{"formula": "Ca2CdAs2", "sg": "Cmc21", "xc": "the Wannier-Mott model (on r²SCAN's masses and permittivity)", "radius of the exciton by the Wannier-Mott model [Å]": 48.7, "binding energy of the exciton by the Wannier-Mott model [eV]": 0.016}
{"formula": "Ca3Cu2N3", "sg": "I4/mmm", "xc": "PET-OMAD, harmonic, on a structure that the potential relaxed and DFT didn't", "lowest optical phonon at Γ (negative if imaginary) by a learned potential [cm⁻¹]": 85, "highest phonon at Γ without the LO shift by a learned potential [cm⁻¹]": 768, "lowest phonon among the waves that double the cell (negative if imaginary) by a learned potential [cm⁻¹]": 44, "most imaginary phonon (negative, or 0 if there is none) by a learned potential [cm⁻¹]": 0, "top of the phonon spectrum by a learned potential [cm⁻¹]": 770, "mean phonon frequency by a learned potential [cm⁻¹]": 280}
{"formula": "lead bismuth oxybromide", "sg": "Amm2", "xc": "r²SCAN", "volume [Å³ per atom]": 22.9}
{"formula": "Zn8BN", "sg": "P3m1", "xc": "r²SCAN", "ratio of the second-greatest to the greatest of the three principal plasma energies": 1}
{"formula": "ReAlSi", "sg": "Cm", "xc": "HSE06 with spin-orbit coupling", "band gap by HSE06 with spin-orbit coupling [eV]": 0.67}
{"formula": "K2ZnTiSe4", "sg": "C2", "xc": "r²SCAN+rVV10", "volume [Å³ per atom]": 28.7}
{"formula": "GaS", "sg": "C2/m", "xc": "r²SCAN+rVV10", "remark": "without LO-TO splitting", "top optical phonon [cm⁻¹]": 366, "observed": "GaS (layered hexagonal, P63/mmc): highest zone-centre phonon = 359 cm⁻¹ (Raman spectroscopy)"}
{"formula": "YHBr", "sg": "R-3m", "case": "wavelength: 633, thickness: 10", "xc": "GGA-PBE", "reflectance at 633 nm [%]": 30, "plasmonic quality −ε1/ε2 at 633 nm": 0.00, "lightness L*": 61, "redness a*": 8, "yellowness b*": -19, "chroma C*": 21}